[LAK] intermetallic TiW₅ (P3̄m1): calculated energy band gap = 0.00 eV
[PET-OMAD-S+D3(BJ) (machine-learned potential)] Te₄AsP₃Se₂ (Cm) (remark: doubtful: the cell and its end members may not have kept one structure): mixing energy relative to Te₂As₂Se and Te₂P₂Se in the R3̄m structure = 6.758 meV/atom
[RPA@r2SCAN] Hf₂SiN (Immm) (remark: doubtful: it includes the strain energy of another functional's geometry): ΔHf = -0.43 eV per atom
[r²SCAN] Ti₂VIr₂CuGa₂ (P4̄m2): ΔHf = -0.69 eV per atom
[r²SCAN] strontium aluminum silicide SrAl₃Si (I4mm): free-carrier plasma energy averaged over all directions = 5.172 eV, in-plane Drude plasma frequency = 6.028 eV, bare c-axis plasma frequency ωp,c = 2.752 eV, direction-averaged ρλ = 16.52 10⁻¹⁶ Ω m², basal-plane ρλ = 12.58 10⁻¹⁶ Ω m², product of resistivity and electron mean free path along the c direction = 44.22 10⁻¹⁶ Ω m²
[HSE] NaMnCl3 (R-3): calculated energy band gap = 5.20 eV
[DFT-LDA] intermetallic HfTi₄Mn (C2/m) (remark: doubtful: it includes the strain energy of another functional's geometry): ΔHf = -0.08 eV per atom
[GGA-PBEsol] stannite-type CuMn₂InSe₄ (I4̄2m), -0.75% biaxial strain in the (001) plane (remark: without LO-TO splitting): highest Γ-point phonon frequency = 238 1/cm
[GGA-PBEsol] LaNi₂SbAs (Cmcm) (remark: without LO-TO splitting): highest Γ-point phonon frequency = 265 1/cm
[MS-B86bl] α-beryllium oxide, +1% biaxial strain in the (10-10) plane: cell volume per atom = 7.2 Å^3/atom [experiment: unstrained BeO (P63mc): volume 6.90 Å³/atom (diffraction)]
[HSE] spinel cadmium indate, -2.4% biaxial strain in the (111) plane: lattice parameter a = 9.109 angstrom, mass density = 7.147 g cm⁻³, nearest-neighbor distance averaged over all atoms = 2.164 angstrom, shortest Cd–neighbor distance in the first coordination shell = 2.171 angstrom, longest Cd–neighbour distance in the first coordination sphere = 2.190 angstrom, strain perpendicular to the (111) plane = 2.075 % [experiment: unstrained CdIn2O4 (spinel, Fd-3m): a = 9.167 Å, density 6.92 g/cm³ (powder)]
[HSE] MnCu4In (F-43m): ΔHf = -0.09 eV per atom
[rVV10] Nb2SeS3 (Cm): density of states within about 0.4 eV of the Fermi energy = 0.720 states/eV per atom, highest Gamma-point phonon wavenumber of the calculated cell = 362.4 1/cm
[GGA-PBEsol] Mg4HfSnO8 (F-43m): Poisson's ratio from the Hill-averaged bulk and shear moduli = 0.308, polycrystalline P-wave velocity = 6.616 km/s, S-wave velocity of the polycrystalline material = 3.485 km/s, ΘD (elastic) = 516.5 K
[DFT-LDA] intermetallic Ag₂CuIn (Imm2): density of states within about 0.2 eV of the Fermi energy = 0.293 states/eV per atom, mean magnitude of the group velocity on the Fermi surface = 12.13 10⁵ m/s
[SevenNet-0+D3(BJ) (machine-learned potential)] CsKH₂Br₄ (I422) (remark: without LO-TO splitting): highest Γ-point phonon frequency = 632 1/cm
[PET-OMat-S (machine-learned potential)] intermetallic CuInSn (P4₂/mmc): G_VRH = 18.43 GPa, polycrystalline Young's modulus (Hill) = 49.89 GPa, energy per atom referenced to the F4̄3m structure = 0.07 meV/atom, Poisson's ratio from the Hill-averaged bulk and shear moduli = 0.353, polycrystalline P-wave velocity = 3.307 km/s, S-wave velocity of the polycrystalline material = 1.576 km/s
[r²SCAN] ScIn2AlN4 (Cmmm), at 4.5 GPa (remark: without LO-TO splitting): highest Γ-point phonon frequency = 688 1/cm
[HSE] Rb3K3TeS2Se3 (R3), -1.5% uniaxial strain along [1-100]: lattice parameter a = 9.109 angstrom, c-axis length = 18.59 angstrom, mass density = 2.959 g cm⁻³, nearest-neighbor distance averaged over all atoms = 2.866 angstrom, shortest Rb–neighbor distance in the first coordination shell = 3.509 angstrom, longest Rb–neighbour distance in the first coordination sphere = 4.504 angstrom
[r2SCANh] Cd₃ZnS₂Te₂ (P3m1): calculated energy band gap = 1.05 eV
[LAK] SnGeO₄ (I4̄m2), at 20 GPa: calculated Eg (direct) = 4.120 eV
[mBEEF] lithium yttrium sulfide LiYS₂ (I4₁/amd): calculated energy band gap = 2.78 eV
[HSE] scandium indium aluminum nitride ScInAl₂N₄ (C2/m), at 6 GPa: calculated Eg (direct) = 3.296 eV
[AFQMC] RbCsBr2 (R-3m): cohesive energy per atom = 3.110 eV per atom
[SG4] Ti2Rh (I4/mmm), -2.4% biaxial strain in the (001) plane: minimum optical phonon frequency ω_min at the Γ point (imaginary modes negative) = 188.1 1/cm
[GGA-PBEsol] Be₂Si₂N₃Sb (C2): minimum optical phonon frequency ω_min at the Γ point (imaginary modes negative) = 128.2 1/cm, direction-averaged optical dielectric constant = 7.019, static refractive index n(0) averaged over directions = 2.649
[HSE] yttrium palladium arsenide YPdAs (P6₃mc): calculated energy band gap = 0.00 eV
[HSE12+SOC] AuPd2Sn (P4/mmm), on the lattice of AuAg2Sn: density of states within about 0.2 eV of the Fermi energy = 0.382 states/eV per atom, mean magnitude of the group velocity on the Fermi surface = 6.724 10⁵ m/s
[r²SCAN] intermetallic VAgGa (P4/nmm): lattice parameter a = 3.120 angstrom, c-axis length = 9.335 angstrom, mass density = 8.354 g cm⁻³, nearest-neighbor distance averaged over all atoms = 2.628 angstrom
[PET-OMat-S (machine-learned potential)] intermetallic RuPd₃ (Pm3̄m): polycrystalline P-wave velocity = 4.887 km/s, S-wave velocity of the polycrystalline material = 2.543 km/s, ΘD (elastic) = 344.5 K
[AM05] magnesium silver telluride MgAg₂Te₂ (P3̄m1): ΔHf = -0.29 eV per atom
[HSE06+D3(BJ)] Ca₂GeI₆ (R3̄m): B0 = 18 GPa